DFT results

- orthorhombic Ti2Pb2O5S (Amm2, No. 38): PBE mean atomic volume 16.0 Å³/atom
- KI (Fm-3m): LDA heat of formation -1.83 eV atom⁻¹ [expt.: formation enthalpy = -330 kJ/mol (298 K, thermochemical table)]
- hexagonal WN (11-20) surface (P-6m2, No. 187), 4.3 Å thick film: revPBE (remark: doubtful: it includes the strain energy of another functional's geometry) surface energy 1.88 J/m^2
- Rb2LiFeF6 (P-3m1), (11-20) surface, 6.1 Å film: PBE magnetization M 0.50 μB/atom
- 1T-TiSe2: vdW-DF DOS within ~0.2 eV of EF 0.284 states/eV per atom, Fermi-surface average of vF 3.952 10⁵ m/s
- BaMg2Pb2 (P4/nmm): r²SCAN+rVV10 computed VBM–CBM gap 0.00 eV
- LaScAlGaO6 (R3): PBEsol bulk modulus B 179 GPa
- CdCl2-type CoCl2, atomically thin sheet, 1 monolayer: LAK EA 5.26 eV
- Ag2CO3 (P21/m), (001) surface, 9.8 Å film: r2SCAN average nearest-neighbor distance 1.573 Å, film thickness measured between the outermost atomic centers 8.732 Å, shortest interatomic distance 1.275 Å
- tetragonal WSi2 (001) surface, 11.7 Å thick film: PBEsol work function φ 4.50 eV [expt.: WSi2 (I4/mmm): work function = 4.7 eV (300 K)]
- vacancy-ordered double perovskite SnRb2Br6 (111) surface, 6.4 Å thick film: PET-OMAD-S (machine-learned potential) surface energy 0.05 J/m^2
- ZrOS (P3m1), sheet, 2 layers: HSE06@PBE computed VBM–CBM gap 1.28 eV
- orthorhombic KC (100) surface (Immm, No. 71), 4.7 Å thick film: PBEsol average nearest-neighbor distance 2.074 Å, film thickness measured between the outermost atomic centers 2.273 Å, shortest interatomic distance 1.265 Å
- C14 Cr2Ta (10-10) surface, 8.4 Å thick film: r2SCAN (remark: doubtful: it includes the strain energy of another functional's geometry) surface energy 3.44 J/m^2
- hcp Y (0001) surface (P6_3/mmc, No. 194), 8.4 Å thick film: LDA work function φ 2.78 eV [expt.: Y (P63/mmc): work function = 3.07 eV (thermionic)]
- hexagonal ordered LaRu3Si1.5Ge0.5 (P-6m2, No. 187): optB88-vdW computed VBM–CBM gap 0.00 eV
- monoclinic Ti5C2N3 (100) surface (C2/m, No. 12), 13.4 Å thick film: PET-MAD-S 1.6 (machine-learned potential) surface energy 2.12 J/m^2
- orthorhombic ordered SnS1.5Se0.5 (Pmc2_1, No. 26), atomically thin sheet, 2 layers thick: LDA (remark: doubtful) EA 5.53 eV
- monoclinic NbTiCN (010) surface (C2/m, No. 12), 6.1 Å thick film: PBEsol work function φ 3.79 eV
- orthorhombic CdSbS2Cl (Pnma, No. 62): LAK (remark: doubtful: it includes the strain energy of another functional's geometry) heat of formation -0.82 eV atom⁻¹
- Ge-I (001) surface, film thickness: 17.3 Å, termination: H: PBEsol (remark: doubtful: it includes the strain energy of another functional's geometry) surface formation energy with respect to the bulk and H2 molecules 0.396 J/m^2
- AuAlO2 (R-3m), neutral Al vacancy, 28-atom cell: PBEsol average outward movement of the atoms coordinating the defect site 0.213 Å, greatest distance moved by any host atom 0.214 Å
- rutile MgF2 (P4_2/mnm, No. 136): PBEsol (remark: doubtful: it includes the strain energy of another functional's geometry) heat of formation -3.54 eV atom⁻¹ [expt.: formation enthalpy = -268.4 kcal/mol (single crystal, 298.15 K, reaction calorimetry)]
- SbNbCl8 (P2): MACE-MPA-0+D3(BJ) (machine-learned potential) mean atomic volume 29.2 Å³/atom
- hexagonal Sn3Zn2O8 (P6_3mc, No. 186), neutral V_Zn defect (4-fold site), 26-atom supercell, elemental reference states: RPBE (remark: doubtful: it includes the strain energy of another functional's geometry) E_f 5.48 eV
- tetragonal GaRu3 (I4/mmm, No. 139): r2SCAN DOS within ~0.2 eV of EF 1.111 states/eV per atom, Fermi-surface average of vF 3.697 10⁵ m/s
- orthorhombic ordered TiNiSn0.5Si0.5 (Pmn2_1, No. 31): PBE heat of formation -0.53 eV atom⁻¹
- monoclinic ScYSi2O7 (C2, No. 5), neutral V_O defect (site 1 of 4), 33-atom supercell, elemental reference states: r2SCAN E_f 6.42 eV
- tetragonal Cu3Co (110) surface (P4/mmm, No. 123), 5.2 Å thick film: PBEsol surface energy 2.04 J/m^2
- tetragonal Ta2Si (101) surface (I4/mcm, No. 140), 9.7 Å thick film: PBE DOS within ~0.2 eV of EF 0.796 states/eV per atom
- monoclinic InBiSe3 (C2/m, No. 12), atomically thin sheet, 1 monolayer: optB88-vdW computed VBM–CBM gap 0.62 eV [expt.: InBiSe3 (alloy, R-3m): band gap = 0.85 eV (film, optical)]
- orthorhombic Si2CGe (Pmc2_1, No. 26), neutral V_Si defect (site 2 of 2), 32-atom supercell, elemental reference states: PBE E_f 1.17 eV